First-principles data

HSE06+D3(BJ) predicts that a substitutional N impurity at the O site (N(O)) in H3OBr (R3m) (1/9 substitution) (remark: doubtful: differences from other cells or methods may come from unequal k-meshes, smearings or other settings) has a largest spin moment on one atom of 0.301 μB.

AM05 gives MgFeF4 (C2/c) a largest spin moment on one atom of 3.374 μB.

PBEsol gives the (010) facet of MgVO3 (Cmcm) (film thickness 5.1 Å) a largest spin moment on one atom of 0.716 μB.

r2SCAN gives the (100) surface of VOF (P41212) (9.2 Å film) a largest spin moment on one atom of 1.716 μB.

r2SCAN predicts that a substitutional Pb impurity at the W site (Pb(W)) (site 2 of 2) in monoclinic WO3 (P21/c) (1/8 substitution) has a largest spin moment on one atom of 0.173 μB.

LDA gives ordered Zr0.5Ti0.5I2.5Br0.5 (Cm) (remark: doubtful: the k-mesh, or the interpolation on it, may be too coarse) a largest spin moment on one atom of 0.554 μB.

GAM predicts that Mn substituting for Ti (6-fold site) in Ti3Fe4P4 (Immm) (1 in 9) (remark: doubtful) has a largest spin moment on one atom of 3.826 μB.

HISS gives a two-dimensional crystal of HfVSe3Te (Cm) (2-layer-thick film) a largest spin moment on one atom of 1.916 μB.

PBEsol gives MnZn2O3 (Cc) (remark: doubtful: it relaxed to a cell whose proportions differ from the given one's by over 8%) a largest spin moment on one atom of 3.863 μB.

HSE06 gives Mn3N2 (I4/mmm) a largest spin moment on one atom of 3.490 μB. Measurements on it find an ordered moment of 3.4 μB (for Mn, 11 K, neutron powder diffraction).

HSE06 gives a neutral native O interstitial (O(i)) in Gd2Ir2O7 (Fd-3m) (44-site supercell) a largest spin moment on one atom of 6.929 μB.

r2SCAN predicts that a neutral missing In atom (v(In)) (site 2 of 8) in ordered InP0.625As0.375 (P3m1) (48-site supercell) has a largest spin moment on one atom of 0.495 μB.